{"compound": "NiCo", "space_group": "P2/m, #10", "method": "BEEF-vdW", "DOS near EF (about ±0.4 eV) [states/eV per atom]": 1.158, "spin polarization near EF [%]": -71.64, "maximum site-projected spin moment [μ_B]": 1.700, "lab value": "NiCo (alloy, Fm-3m): ordered moment 1.8 μB (for Co, neutron diffuse scattering)"}
{"compound": "PdCuZnAl", "space_group": "F-43m, #216", "system": "(110) facet, 8.4 Å thick film", "method": "PET-OMat-S (machine-learned potential)", "specific surface energy [J m-2]": 1.09}
{"compound": "Cs2TeCl4Br2", "space_group": "I4/mmm, #139", "method": "PET-OMat-S (machine-learned potential)", "elastic stiffness constant C44 [GPa]": 5.65, "Poisson's ratio νH in the Hill approximation": 0.246, "isotropic aggregate VP [km s⁻¹]": 2.039, "polycrystalline shear wave velocity [km s⁻¹]": 1.183, "Debye characteristic temperature from elastic data [K]": 117.1}
{"compound": "rubidium pentafluoroantimonate", "space_group": "Cmcm, #63", "system": "(001) facet, 13.6 Å thick film", "method": "HISS+SOC", "electron affinity χ [eV]": 1.29}
{"compound": "YAgAl", "space_group": "P3m1, #156", "system": "substitutional Mg on the Ag site (Mg_Ag), 1 in every 18 substituted", "method": "HSEsol", "DOS near EF (about ±0.4 eV) [states/eV per atom]": 0.400}
{"compound": "PdNi2Zn3", "system": "thin (110)-oriented layer, thickness ≈ 8 Å, Mn substituted for the outermost Ni", "method": "DFT-PBEsol", "remark": "doubtful", "DOS near EF (about ±0.2 eV) [states/eV per atom]": 0.626}
{"compound": "indium phosphide", "system": "substitutional Pd on the In site (Pd_In), 1 in every 16 substituted", "method": "DFT (LDA)", "remark": "doubtful: the moment doesn't fit the electron count, so bands are partly filled on this k-mesh", "total spin magnetic moment of the cell [μ_B]": 1.338, "maximum site-projected spin moment [μ_B]": 0.331}
{"compound": "W2Mo3S9Se", "system": "2D sheet", "method": "HISS", "calculated maximum bandgap in the neighbourhood of the Fermi energy [eV]": 2.280, "calculated HOMO-LUMO energy gap ΔEHL [eV]": 2.280}
{"compound": "BaYF5", "space_group": "P4/mmm, #123", "system": "neutral Y monovacancy (V_Y), relative to the pure elements, supercell of 28 atoms", "method": "DFT-r2SCAN", "defect formation enthalpy ΔHf [eV]": 20.66}
{"compound": "Ga2AlBAs4", "space_group": "R3m, #160", "system": "(11-20) facet, 3.9 Å thick film", "method": "DFT-HSE06", "average nearest-neighbor distance ⟨dNN⟩ [Å]": 2.240, "slab thickness between the outermost nuclei [Å]": 2.656, "minimum distance between any two atoms [Å]": 1.975}
{"compound": "CmCl3", "space_group": "P63/m", "system": "(0001) surface, 6.2 Å film", "method": "DFT-PBEsol", "average nearest-neighbor distance ⟨dNN⟩ [Å]": 2.704, "slab thickness between the outermost nuclei [Å]": 4.494, "minimum distance between any two atoms [Å]": 2.654}
{"compound": "SrCaRuGa", "space_group": "Pm, #6", "method": "HSE03", "DOS near EF (about ±0.4 eV) [states/eV per atom]": 0.591, "ΔH_mix relative to Sr2RuGa (R3m) and Ca2RuGa (R3m) [meV per atom]": 2.917}
{"compound": "CoPd7", "space_group": "Fm-3m", "system": "neutral Pd vacancy (next to 12 Pd), 32-atom cell", "method": "DFT-r2SCAN", "remark": "doubtful", "DOS near EF (about ±0.4 eV) [states/eV per atom]": 1.024, "spin polarization near EF [%]": -39.26, "total spin magnetic moment of the cell [μ_B]": 19.37}
{"compound": "LuCuO2", "space_group": "R-3m, #166", "system": "substitutional Zr on the Lu site (Zr_Lu), 1 in every 7 substituted", "method": "r2SCAN+D3(BJ)-ATM", "energy of substitution [eV]": 1.99}
{"compound": "Hf3ZrNb2N6", "space_group": "P-6m2", "system": "neutral Hf vacancy (site 2 of 2), 48-atom cell, from the pure elements", "method": "DFT-PBEsol", "defect formation enthalpy ΔHf [eV]": 3.66}
{"compound": "PtPd6Au2", "space_group": "C2/m, #12", "system": "(100) facet, 16.7 Å thick film", "method": "DFT (LDA)", "calculated electronic band gap [eV]": 0.00}
{"compound": "L12 Cu3Zn", "system": "(111) facet, 4.2 Å thick film", "method": "MACE-MPA-0 (machine-learned potential)", "specific surface energy [J m-2]": 1.05}
{"compound": "orpiment (arsenic trisulfide)", "space_group": "P21/c, #14", "system": "substitutional Cd on the As site (Cd_As) (site 2 of 2), 1 in every 16 substituted", "method": "r2SCAN+D3(BJ)", "total spin magnetic moment of the cell [μ_B]": 1, "maximum site-projected spin moment [μ_B]": 0.270}
{"compound": "TiMoCN", "space_group": "P-3m1, #164", "system": "substitutional Zr on the Ti site (Zr_Ti) (next to 6 N), 1 in every 8 substituted", "method": "DFT-r2SCAN", "DOS near EF (about ±0.4 eV) [states/eV per atom]": 0.464}
{"compound": "Pd7Al3", "space_group": "C2/m, #12", "method": "vdW-DF3-opt1", "DOS near EF (about ±0.2 eV) [states/eV per atom]": 0.300}
{"compound": "Mg4Pt2PdAg", "space_group": "R-3m, #166", "system": "(11-20) facet, 11.2 Å thick film", "method": "PET-OMat-S (machine-learned potential)", "specific surface energy [J m-2]": 0.99}
{"compound": "In4Ga3AlSb8", "space_group": "Pm", "system": "Zn substituting for Ga (site 1 of 3), 1 in 6", "method": "DFT-r2SCAN", "energy of substitution [eV]": 0.36}
{"compound": "Ag2CuAl", "space_group": "P2/m, #10", "system": "neutral interstitial C atom (C_i), supercell of 32 atoms", "method": "DFT (LDA)", "DOS near EF (about ±0.4 eV) [states/eV per atom]": 0.279}
{"compound": "YHfCoAs2", "space_group": "P63mc, #186", "system": "(11-20) facet, 8.0 Å thick film", "method": "DFT-r2SCAN", "specific surface energy [J m-2]": 1.73}